Computed values

HSE06 predicts that BeSiP2 (I-42d) has a calculated band gap of 1.87 eV.
r2SCAN predicts that Tb2Ir3Ga (R-3m) has a density of 14.97 g/cm³, an energy above competing phases of 4 meV/atom and a states at Fermi level of 0.48 per eV per atom.
r2SCAN gives Sc5Ga2Sb (Cmcm) a formation energy of -0.76 eV per atom.
RPBE predicts that the (110) surface plane of chalcopyrite AgInSe2 (I-42d) (remark: relaxed again to a volume 10% larger than its try's) has an adsorption energy of C by RPBE of 5.16 eV.
r2SCAN gives HfZn (Pnma) a formation energy of -0.21 eV per atom.
HSE06 predicts that Cs24Pr8GaSb15O48 (P3m1) (remark: 4f levels left out) has a calculated band gap of 3.88 eV.
r2SCAN predicts that Y6Pt2Al (Immm) has a formation energy of -0.76 eV per atom.
r2SCAN+rVV10 predicts that K6HgSe4 (P63mc) has a density of 3.45 g/cm³, an energy above competing phases of -38 meV/atom and a cohesive energy of 2.75 eV/atom. Measurements on it find a density of 3.404 g/cm³ (hexagonal, X-ray density).
r2SCAN+rVV10 predicts that sulvanite-type Cu3NbS4 has a density of 4.26 g/cm³, an energy above competing phases of -28 meV/atom and a cohesive energy of 4.61 eV/atom.
PBEsol gives the (21-31) surface plane of BaAl5 (P6/mmm) a work function of 3.58 eV.
r2SCAN+rVV10 predicts that the (110) surface plane of PbGe3 (P-4m2) has a work function of 4.48 eV.
the study of a defect (r2SCAN+rVV10, against HSE06's band edges) predicts that a nickel interstitial defect (Ni_i) in Ag2CdSiTeSe3 (Cm) has a defect's formation energy in mid-gap, under the growth that favours it of 1.44 eV and an interstitial's formation energy in mid-gap, from its element of 0.99 eV.
r2SCAN predicts that the (001) surface plane of anti-ThCr2Si2-type Gd2BiO2 has a work function of 5.32 eV.
r2SCAN gives MnIr3Al4 (Pmmm) a mean energy of a set of vacancies of 0.56 eV.
r2SCAN+rVV10 predicts that VNi12Ge3 (P4/mmm) has a net magnetic moment of 0.00 μB per atom.
HSE06 gives KSbTeO6 (Imma) a volume of 14.5 Å³ per atom.
HSE06 predicts that Ca3ZnMnO6 (R-3c) has a calculated band gap of 4.30 eV.
r2SCAN gives TiTe4 (P4/mcc) a net magnetic moment of 0.00 μB per atom.
r2SCAN+rVV10 predicts that the (10-10) surface plane of YRh3 (P63/mmc) has a surface energy of 2.24 J/m².
r2SCAN gives LaAu2 (P6/mmm) a volume of 24.3 Å³ per atom.
r2SCAN predicts that Ti4OsBi2 (I4/mcm) has a largest atomic moment of 0.57 μB, a magnetisation of 0.00 T and a lead of parallel spins over the best other order of -12 meV per magnetic atom.
r2SCAN predicts that Th(SeO3)(SeO4) (P21/c) has a net magnetic moment of 0.00 μB per atom.
PBEsol predicts that Hf3Zn3N (Fd-3m) has a bulk modulus of 152 GPa.
PBEsol gives Ti8Nb2CrSb5 (I422) a formation energy of -0.45 eV per atom.
HSE06 predicts that ordered Cd0.2Zn0.8Se (I-4m2) has a calculated least direct gap of 2.11 eV. As measured, Cd0.2Zn0.8Se (alloy, zincblende, F-43m) has a band gap of 2.37 eV (film, 300 K, spectroscopic ellipsometry).
PBEsol predicts that the (112) surface plane of ThGa2 (I41/amd) has a work function of 3.99 eV.
r2SCAN+rVV10 gives BaAu2Zn2 (I4/mmm) a shear modulus of 15 GPa and a Young's modulus of 41 GPa.
r2SCAN predicts that AgAsSe (Pnma) has a volume of 25.6 Å³ per atom.
G₀W₀@r2SCAN gives ScInTe3 (Cmc21) (start: r²SCAN) a least direct gap by G0W0 from r2SCAN of 1.57 eV and an excess of the least direct gap over the band gap by G0W0 from r2SCAN of 0.09 eV.
r2SCAN predicts that a neutral vacancy on the nickel sublattice (V_Ni) in NdNiAl4 (Cmcm) (nickel chemical potential at its upper limit) has a formation energy of 2.12 eV.
r2SCAN predicts that Nb2Co3Ge (P63/mmc) has a net magnetic moment of 1.06 μB per atom.
r2SCAN gives Sc2Ni3P4 (Cmce) a formation energy of -0.89 eV per atom.